As measured, FeSe (P4/nmm) has a work function of 5.05 eV (on the (001) face, by laser photoemission, on a cleaved crystal). A free-standing 2D crystal of tetragonal ferrous selenide in #129 (4-layer-thick film) was studied in DFT (LDA) (remark: doubtful), where its E$_{vac}$ − E$_{F}$ equals 4.61 eV.
Within DFT (LDA), orthorhombic TiNbMo$_{2}$ (010) in #44 (8.8 Å thick film) is found to have an E$_{vac}$ − E$_{F}$ of 4.27 eV.
rhombohedral Hf$_{2}$Zr$_{2}$CN$_{3}$ (11-20) in #160 (4.8 Å thick film) was studied in DFT (r2SCAN), where its E$_{vac}$ − E$_{F}$ equals 3.23 eV.
Within DFT-PBEsol, orthorhombic MgPb (001) in #51 (21.4 Å thick film) is found to have an E$_{vac}$ − E$_{F}$ of 3.89 eV.